Calculations on Mg4TeSe3 (R3m) (-1% biaxial strain in the (0001) plane) with RPBE yield a mean atomic volume of 29.2 Å3/atom.
With DFT-PBE, we obtain for Al2GaIn3N6 (P3m1) a hole effective mass (harmonic mean over directions) of 0.324 m0.
Calculations on TlCuBa2O5 (Tl-1201) (+1% biaxial strain in the (001) plane) with MACE-MPA-0 (machine-learned potential) yield a mean atomic volume of 16.3 Å3/atom. Experimentally, unstrained TlCuBa2O5 (P4/mmm) has a volume of 15.71 Å³/atom (diffraction).
Calculations on Cd2SSe (P3m1) with DFT-PBEsol yield a CBM effective mass of 0.07 m0.
Calculations on diamond-cubic Ge (Fd-3m) (at 1.5 GPa) with r2SCAN+rVV10 yield a G_VRH of 56.06 GPa, a Hill-averaged Young's modulus of 137.0 GPa, a stiffness matrix element C11 of 136.4 GPa, a stiffness matrix element C12 of 54.83 GPa and a stiffness matrix element C44 of 69.35 GPa. Measurements on Ge (Fd-3m) at ambient pressure find a shear modulus of 55 GPa (polycrystal, 298 K), a Young's modulus of 132 GPa and a C11 of 128.35 GPa (single crystal, 298 K). Measurements on Ge (diamond, Fd-3m) at ambient pressure find a C12 of 47.9 GPa (single crystal) and a C44 of 68 GPa (300 K).
With DFT-HSE06, we obtain for Al2GaInS5O (P1) a theoretical direct gap Eg,dir of 2.590 eV.
Calculations on SnSiGe2 (Cm) (-1% uniaxial strain along [100]) with DFT (LDA) yield a maximum distance from Sn to its first-shell neighbors of 2.612 Å and a mean ε_trans of 0.218 %.
Calculations on MnLiF3 (P6_322) with DFT-PBE (remark: not the ground state) yield a magnetic moment per atom of 1.00 Bohr magnetons per atom.
Calculations on Na3AsSe3 (R3c) with DFT-PBEsol yield a hole effective mass (harmonic mean over directions) of 1.075 m0.
With MACE-MPA-0 (machine-learned potential), we obtain for Cd7S5Se2 (R3m) (-4.5% biaxial strain in the (0001) plane) an elastic strain energy of 29.28 meV atom⁻¹ and an average in-plane stress (tensile positive) of -3.929 GPa.
With DFT-PBEsol, we obtain for Cs2GeBrI5 (I4mm) a mean atomic volume of 39.5 Å3/atom.
With DFT-PBE, we obtain for Ge3Si3N8 (R3) a G_VRH of 122.1 GPa, a Hill-averaged Young's modulus of 308.6 GPa, a stiffness matrix element C11 of 410.6 GPa, a stiffness matrix element C12 of 133.5 GPa and a stiffness matrix element C13 of 104.9 GPa.
Calculations on Hf2SrBaO6 (P4/mmm) with AM05 yield a mean atomic volume of 14.1 Å3/atom.
With SevenNet-l3i5 (machine-learned potential), we obtain for Bi3SbSe3Te3 (Cm) a mean atomic volume of 33.0 Å3/atom.
Calculations on MoSeTe (P-6m2) with DFT-PBEsol (remark: doubtful) yield a CBM effective mass of 0.46 m0.
With DFT-PBEsol, we obtain for VMnAsSb (P3m1) (at 4 GPa) a dilatation ΔV/V of -3.700 %.
With RPBE, we obtain for a nanosheet of VWSe2Te2 (remark: doubtful) an electron work function of 4.41 eV.
With DFT-PBE, we obtain for HfZrSi2O8 (I-4m2) (+3% uniaxial strain along [001]) a mean atomic volume of 11.2 Å3/atom.
With DFT-PBEsol, we obtain for LiNaAsPN4 (I-4) (+1.5% uniaxial strain along [001]) a mean atomic volume of 11.0 Å3/atom.
With DFT-PBE, we obtain for B1 CsBr (remark: doubtful) a hole effective mass (harmonic mean over directions) of 1.645 m0.
Calculations on Ni7Al2Ge2 (P-6m2) (-2.25% biaxial strain in the (0001) plane) with DFT-PBE yield a theoretical band-gap energy of 0.00 eV.
With SevenNet-0+D3(BJ) (machine-learned potential), we obtain for LaCuO2 (R-3m) (remark: doubtful: it relaxed to a cell whose proportions differ from the given one's by over 8%) a mean atomic volume of 12.8 Å3/atom.
Calculations on L12 Fe3Pt with DFT-PBEsol yield an average DOS within approximately ±0.2 eV of the Fermi level of 1.113 states/eV per atom, a spin polarization ratio near the Fermi energy of -42.45 % and a maximum atom-resolved spin moment of 2.610 μ_B. In experiments on it, the ordered moment is 2.7 μB (for Fe).
With RPBE, we obtain for Pd7Li (Fm-3m) a mean atomic volume of 15.4 Å3/atom.
With PET-MAD-S 1.6 (machine-learned potential), we obtain for Mg6SeTe5 (P-3m1) a lowest optical-branch frequency at the BZ center (negative for an imaginary mode) of 39.27 1/cm.
With DFT-PBEsol, we obtain for ZnCd2Se3 (P3m1) a G_VRH of 18.13 GPa, a Hill-averaged Young's modulus of 49.05 GPa, a stiffness matrix element C11 of 82.09 GPa, a stiffness matrix element C12 of 41.33 GPa and a stiffness matrix element C13 of 39.12 GPa.
With PET-MAD-S 1.6 (machine-learned potential), we obtain for GaAgPdTi (F-43m) a formation energy from the elements of -0.28 eV per atom.
With DFT-PBEsol, we obtain for Al4In3P3As4 (R3m) (-1.6% uniaxial strain along [0001]) an a of 4.084 Å, a unit-cell edge length c of 68.84 Å, a mass density of 4.233 g/cc, a nearest-neighbor distance averaged over all atoms of 2.444 Å, a distance from phosphorus to the closest atom in its first coordination shell of 2.339 Å and a maximum distance from P to its first-shell neighbors of 2.537 Å.
With DFT-PBEsol, we obtain for Cd3Hg2ZnTe6 (P3m1) a formation energy from the elements of -0.29 eV per atom.
Calculations on Hf4CN3 (Cmmm) (+1% biaxial strain in the (001) plane, other dimensions held) with DFT-r2SCAN yield an average DOS within approximately ±0.2 eV of the Fermi level of 0.266 states/eV per atom.
Calculations on α-quartz GeO2 (+2% biaxial strain in the (10-10) plane) with DFT-PBE yield a unit-cell edge length c of 5.881 Å, a mass density of 3.928 g/cc, a nearest-neighbor distance averaged over all atoms of 1.768 Å, a distance from germanium to the closest atom in its first coordination shell of 1.767 Å, a maximum distance from Ge to its first-shell neighbors of 1.773 Å and a lattice strain Δd/d0 of the (10-10) planes of -1.360 %. In experiments on unstrained GeO2 (hexagonal, P3121), the density is 4.23 g/cm³ (298 K). In experiments on unstrained GeO2 (trigonal, C8 type, P3121), a = 4.972, c = 5.684 Å.
With PET-OMat-S (machine-learned potential), we obtain for CaBi2Pb (P4/mmm) a G_VRH of 9.59 GPa, a Hill-averaged Young's modulus of 26.55 GPa, a stiffness matrix element C11 of 45.40 GPa, a stiffness matrix element C12 of 34.66 GPa, a stiffness matrix element C13 of 33.99 GPa and a stiffness matrix element C33 of 48.56 GPa.